Calculated properties

WTiSi3C5 (P3m1), -2.4% uniaxial strain parallel to [11-20] | HISS (remark: doubtful: the cells may differ in a second way, such as a distortion that only some of them made, so their differences needn't come from the stated change) | density of states within about 0.2 eV of the Fermi level 0.130 states/eV per atom | energy relative to the unstrained cell 3.135 meV/atom | uniaxial stress, positive in tension -7.930 GPa
Hf2IrCo3 (R-3m) | DFT-HSE06 | density of states within about 0.2 eV of the Fermi level 0.364 states/eV per atom | spin polarisation near the Fermi level -17.94 % | largest spin moment on one atom 2.001 μB
Al, [001], [110] shear strain component = +1.12% | DFT (LDA) | density of states within about 0.2 eV of the Fermi level 0.381 states/eV per atom | mean Fermi velocity 14.91 10⁵ m/s | Drude plasma energy (mean over directions) 12.48 eV | resistivity times mean free path, ρλ (mean over directions) 5.071 10⁻¹⁶ Ω m² | energy relative to the unstrained cell 0.360 meV/atom | shear stress 0.503 GPa; vs measured: unstrained Al (Fm-3m): plasma energy = 12.3 eV (Drude fit to optical data), product of resistivity and mean free path = 7.6 10⁻¹⁶ Ω m² (single crystal, by Fuchs' model, residual resistivity against thickness)
ordered Zr0.5Ti0.5Te2 (C2/m), at 3 gigapascals | rVV10 | density of states within about 0.2 eV of the Fermi level 0.405 states/eV per atom
ScRuNiAl (F-43m) | BLYP | density of states within about 0.2 eV of the Fermi level 0.340 states/eV per atom | mean Fermi velocity 3.404 10⁵ m/s
Ni4N (Pm-3m) | optB86b-vdW+SOC | density of states within about 0.2 eV of the Fermi level 1.615 states/eV per atom | largest spin moment on one atom 0.619 μB | largest orbital moment on one atom, in size 0.094 μB
Sc2RhZn (P4/mmm) | DFT-PBEsol | density of states within about 0.2 eV of the Fermi level 0.639 states/eV per atom | shear modulus (Hill average) 45.81 GPa | Young's modulus (Hill average) 120.7 GPa | elastic constant C11 158.0 GPa | elastic constant C12 90.27 GPa | elastic constant C13 89.45 GPa
Sc2HfPt3 (Immm) | AM05 | density of states within about 0.2 eV of the Fermi level 0.530 states/eV per atom
BaAgSnSb (Cmcm), lattice fixed to that of BaCuSnSb | DFT-HSE06 | density of states within about 0.2 eV of the Fermi level 0.296 states/eV per atom
ordered NbW0.5Mo0.5 (C2/m) | r2SCAN+SOC | density of states within about 0.2 eV of the Fermi level 0.638 states/eV per atom | mean Fermi velocity 6.939 10⁵ m/s
Hf3ZrC2S2 (P3m1) | vdW-DF3-opt1 | density of states within about 0.2 eV of the Fermi level 0.197 states/eV per atom
Y3AsBi2 (P-3m1), lattice fixed to that of Y3PBi2 | DFT-HSE06 | density of states within about 0.2 eV of the Fermi level 0.126 states/eV per atom